## rhombohedral Zr2V3Al (space group R-3m)
DFT-PBEsol results
bulk modulus B_0: 141 GPa

## K2NaSb (space group F-43m)
mBEEF results
ΔE_f: -0.5 eV atom⁻¹

## CaLaPdCu (space group F-43m)
DFT-HSE06 results
ΔE_f: -0.5 eV atom⁻¹

## tetragonal Mg5ZnO6 (space group P4/mmm), (001) plane strained biaxially by +2%
DFT-PBEsol results
strain-induced change in total energy: 6.603 meV/atom
mean in-plane normal stress in the tension-positive convention: 5.615 GPa

## tetragonal Ti5Mo (space group P4/mmm)
DFT-r2SCAN results
volumetric mass density: 5.498 g/cc
mean nearest-neighbour (NN) spacing: 2.767 Å
a-axis lattice constant: 3.146 Å
length of lattice vector c: 10.23 Å
mean first-shell distance ⟨R⟩ for the Ti site: 2.916 Å

## rhombohedral germanium selenide (GeSe) (space group R-3m), shear strain of +1.2% between the [1-100] and [11-20] directions
r2SCAN+rVV10 results
mean nearest-neighbour (NN) spacing: 2.538 Å
shortest Se–neighbor distance in the first coordination shell: 2.538 Å
first-shell Se bond distance (max.): 2.557 Å

## tetragonal ordered Ta0.5Nb0.5Ru3 (space group P4/mmm)
DFT-HSE06 results
ΔE_f: -0.2 eV atom⁻¹

## tetragonal Cr2Zn (space group I4/mmm)
DFT (LDA) results
remark: not the ground state; doubtful; without LO-TO splitting
highest-frequency Γ mode without LO–TO splitting: 309 1/cm

## rhombohedral CaPdCuGa (space group R3m)
DFT (LDA) results
near-Fermi-level density of states (DOS, window half-width ≈ 0.2 eV): 0.451 states/eV per atom
mean Fermi velocity ⟨v_F⟩: 7.449 10⁵ m/s

## tetragonal zirconium monosulfide (ZrS) (space group P4/nmm)
DFT-PBEsol results
average volume per atom: 17 Å³ per atom
experimental value: volume 19.88 Å³/atom (diffraction)

## hexagonal Sc3C (space group P63/mcm)
DFT-HSE06 results
near-Fermi-level density of states (DOS, window half-width ≈ 0.2 eV): 1.115 states/eV per atom

## B1 yttrium nitride, shear strain of +1.2% between the [001] and [110] directions
SG4 results
lowest optical-branch frequency at the BZ center (negative for an imaginary mode): 189.9 1/cm

## orthorhombic TiW2 (space group Cmme)
BLYP results
near-Fermi-level density of states (DOS, window half-width ≈ 0.2 eV): 1.142 states/eV per atom

## hexagonal ScNiZn4 (space group P-6m2)
SCAN results
near-Fermi-level density of states (DOS, window half-width ≈ 0.2 eV): 0.475 states/eV per atom

## wurtzite-derived Mg2PN3, (100) plane strained biaxially by +1%
DFT-r2SCAN results
strain-induced change in total energy: 1.999 meV/atom
mean in-plane normal stress in the tension-positive convention: 2.959 GPa

## monoclinic Sr2MgAl3 (space group Cm)
BEEF-vdW results
near-Fermi-level density of states (DOS, window half-width ≈ 0.4 eV): 0.477 states/eV per atom

## monoclinic ZrTiNb2N2 (space group Pm)
PET-OMat-S (machine-learned potential) results
bulk modulus B_0: 198 GPa

## tetragonal Cs2Rb2OIBr (space group I4mm)
DFT-r2SCAN results
ΔE_f: -1.6 eV atom⁻¹

## KTaO3 (space group Pm-3m), +1.2% shear strain between [001] and [110]
DFT-PBEsol results
strain-induced change in total energy: 0.567 meV/atom
τ_shear: 1.196 GPa

## orthorhombic TaTi2Ni6Al3 (space group Immm)
MACE-MPA-0 (machine-learned potential) results
average volume per atom: 13 Å³ per atom

## ZnAl4Sb4S (space group R3m)
DFT-r2SCAN results
remark: without LO-TO splitting
highest-frequency Γ mode without LO–TO splitting: 438 1/cm

## PtNi5 (space group P-6m2)
DFT-HSE06 results
remark: doubtful: the cell isn't fully relaxed
magnetic moment: 1.0 μB per atom

## monoclinic TaNb3PN3 (space group Cm)
MS0 results
remark: doubtful: it includes the strain energy of another functional's geometry
mixing enthalpy with respect to Cm TaNb3P4 and Cm TaNb3N4: 189.7 meV/atom

## MoSi2-type Au2Al (space group I4/mmm), -0.5% biaxial strain in the (001) plane
HSE12 results
near-Fermi-level density of states (DOS, window half-width ≈ 0.2 eV): 0.197 states/eV per atom
mean Fermi velocity ⟨v_F⟩: 13.63 10⁵ m/s
strain-induced change in total energy: 0.509 meV/atom
mean in-plane normal stress in the tension-positive convention: -0.888 GPa

## In2Al2P3Sb (space group R3m)
DFT-HSE06 results
a-axis lattice constant: 4.143 Å
length of lattice vector c: 40.58 Å
volumetric mass density: 4.114 g/cc
mean nearest-neighbour (NN) spacing: 2.463 Å
shortest P–neighbor distance in the first coordination shell: 2.360 Å
first-shell P bond distance (max.): 2.549 Å

## tetragonal YCu4Al2 (space group I4/mmm)
DFT-r2SCAN results
a-axis lattice constant: 6.354 Å
length of lattice vector c: 5.105 Å
volumetric mass density: 6.397 g/cc
mean nearest-neighbour (NN) spacing: 2.508 Å

## monoclinic YScCu4 (space group C2/m)
DFT-HSE06 results
near-Fermi-level density of states (DOS, window half-width ≈ 0.2 eV): 0.335 states/eV per atom

## Y2AlSi2 (space group Immm)
r2SCAN+D3(BJ)-ATM results
near-Fermi-level density of states (DOS, window half-width ≈ 0.2 eV): 0.442 states/eV per atom

## AgAsO3 (space group C2/m)
DFT-r2SCAN results
average distance d_avg from As to the 6 nearest atoms: 1.848 Å

## MoMnFeAl (space group P4mm), +2.4% biaxial strain in the (100) plane
DFT-r2SCAN results
length of lattice vector c: 5.916 Å
volumetric mass density: 7.559 g/cc
mean nearest-neighbour (NN) spacing: 2.528 Å
shortest Al–neighbor distance in the first coordination shell: 2.559 Å
first-shell Al bond distance (max.): 3.004 Å
strain along the (100) plane normal: -1.490 %

## rhombohedral Na2PtI6 (space group R-3)
DFT (LDA) results
average volume per atom: 32 Å³ per atom

## tetragonal CaPd2Zn2 (space group I4/mmm)
DFT (LDA) results
average volume per atom: 17 Å³ per atom